[DFT-HSE06] CuScS2 [P3m1]: calculated Eg (direct) = 2.68 eV; vs experiment: smallest direct gap 2.3 eV (optical absorption)
[DFT-HSE06] Cl₄Li₂Mg [#91]: calculated Eg (direct) = 7.24 eV
[DFT-HSE06] Sr4O3F2 [R-3m]: calculated Eg (direct) = 5.50 eV, calculated band gap with SOC = 5.37 eV
[DFT-HSE06] NaSr4SiS4 [Pban]: calculated Eg (direct) = 1.76 eV, calculated band gap with SOC = 1.53 eV
[r²SCAN+U] Mn₂Ni₁₁O₁₃ [#2]: calculated Eg (direct) = 2.55 eV
[DFT-HSE06] AcNbO4 [Cc]: calculated Eg (direct) = 4.68 eV, calculated band gap with SOC = 4.51 eV, ρ = 7.50 g/cm^3, energy above the convex hull of competing phases = 23 meV per atom
[DFT-HSE06] CaGa₂O₆Si [#14]: calculated Eg (direct) = 5.35 eV, calculated band gap with SOC = 5.35 eV
[DFT-HSE06] Sb₂Te₃ [#165]: calculated Eg (direct) = 0.71 eV